{"compound": "orthorhombic Ga2Cu3Ni3", "space_group": "Pmmm", "method": "DFT (r2SCAN)", "volume [Å3/atom]": 11.5}
{"compound": "monoclinic Sb2AsS2", "space_group": "C2/m", "system": "(001) in-plane biaxial strain of +0.75%", "experimental value": "unstrained Sb2AsS2 (C2/m): volume 24.04 Å³/atom (diffraction)", "method": "rVV10", "volume [Å3/atom]": 25.9}
{"compound": "tetragonal NpAsSe", "space_group": "P4/nmm", "method": "DFT (r2SCAN)", "volume [Å3/atom]": 23.2}
{"compound": "tetragonal NiPtCo2", "space_group": "P4/mmm", "system": "(001) in-plane biaxial strain of -1.6%", "method": "PET-OMat-S (machine-learned potential)", "volume [Å3/atom]": 12.0}
{"compound": "NbMo7", "space_group": "P4/mmm", "system": "at 5 GPa", "method": "revTPSS", "volume [Å3/atom]": 15.5}
{"compound": "OsO2F4", "space_group": "P61", "method": "r²SCAN+D3(BJ)", "volume [Å3/atom]": 13.4}
{"compound": "cubic Ga4PBi3", "space_group": "P-43m", "method": "DFT (LDA)", "volume [Å3/atom]": 27.6}
{"compound": "orthorhombic BiYLa2O4Te2", "space_group": "Amm2", "system": "-3% [010] uniaxial strain", "method": "DFT-PBEsol", "volume [Å3/atom]": 20.1}
{"compound": "TaWN2", "space_group": "P-6m2", "method": "DFT (LDA)", "volume [Å3/atom]": 10.2}
{"compound": "Ni4V2Ge5", "space_group": "Ibam", "method": "DFT-PBEsol", "volume [Å3/atom]": 13.4}
{"compound": "tetragonal RuMnCaSi2", "space_group": "I-4m2", "system": "moments aligned in the same direction", "method": "DFT-PBEsol", "volume [Å3/atom]": 16.2}
{"compound": "trigonal ReMoS3Se", "space_group": "P3m1", "system": "pressure: 6 GPa", "method": "rev-vdW-DF2", "volume [Å3/atom]": 16.8}
{"compound": "tetragonal Rh7Fe", "space_group": "I4/mmm", "method": "PET-OMat-S (machine-learned potential)", "volume [Å3/atom]": 13.6}
{"compound": "trigonal IrLiSe2", "space_group": "P-3m1", "system": "pressure: 4 GPa", "method": "PET-OMat-S (machine-learned potential)", "volume [Å3/atom]": 17.2}
{"compound": "cubic Mg6Si2NF", "space_group": "Fm-3m", "method": "DFT-PBEsol", "volume [Å3/atom]": 15.5}
{"compound": "delafossite GaCuO2", "space_group": "R-3m", "experimental value": "volume 11.32 Å³/atom (diffraction)", "method": "optPBE-vdW", "volume [Å3/atom]": 11.5}
{"compound": "GaNb2C MAX phase", "system": "+1.6% [11-20] uniaxial strain", "method": "hybrid DFT (HSE06)", "volume [Å3/atom]": 14.4}
{"compound": "CO", "space_group": "F-43m", "method": "rev-vdW-DF2", "volume [Å3/atom]": 10.3}
{"compound": "tetragonal HgLiCsTe2", "space_group": "I-4m2", "method": "AM05", "volume [Å3/atom]": 33.3}
{"compound": "cubic V2RbCsN4", "space_group": "F-43m", "system": "(001) in-plane biaxial strain of -3.6%", "method": "BLYP", "volume [Å3/atom]": 18.2}
{"compound": "MoAgCl6", "space_group": "R-3", "method": "PET-OMat-S (machine-learned potential)", "volume [Å3/atom]": 25.3}
{"compound": "monoclinic LiAsO2", "space_group": "P21/m", "method": "r²SCAN+D3(BJ)", "volume [Å3/atom]": 12.7}
{"compound": "orthorhombic Al2NiCo", "space_group": "Pmma", "method": "DFT-PBEsol", "volume [Å3/atom]": 11.5}
{"compound": "tetragonal TiZrSi", "space_group": "P4/nmm", "method": "hybrid DFT (HSE06)", "volume [Å3/atom]": 17.7}
{"compound": "trigonal Zn3MgSe3Te", "space_group": "P3m1", "method": "DFT-PBEsol", "volume [Å3/atom]": 24.7}
{"compound": "rhombohedral Cu3MoTi3", "space_group": "R3m", "system": "pressure: 1.5 GPa", "method": "EAM (force field)", "volume [Å3/atom]": 15.3}
{"compound": "rhombohedral SnSc2CdO6", "space_group": "R3", "system": "-1% [0001] uniaxial strain", "method": "DFT (r2SCAN)", "volume [Å3/atom]": 12.4}
{"compound": "Rb2LiCdF6", "space_group": "Fm-3m", "method": "DFT-PBEsol", "volume [Å3/atom]": 14.8}
{"compound": "orthorhombic Y4GeBiSe2", "space_group": "Imma", "system": "(001) in-plane biaxial strain of -1%", "method": "PET-MAD-S 1.6 (machine-learned potential)", "volume [Å3/atom]": 26.0}
{"compound": "CaMg2Pt", "space_group": "Cmcm", "method": "DFT (r2SCAN)", "volume [Å3/atom]": 22.7}
{"compound": "triclinic SrAsP2", "space_group": "P-1", "method": "PET-OMAD-S (machine-learned potential)", "volume [Å3/atom]": 22.8}
{"compound": "orthorhombic ZnAg2BaSi", "space_group": "Imm2", "method": "PET-MAD-S 1.6 (machine-learned potential)", "volume [Å3/atom]": 22.8}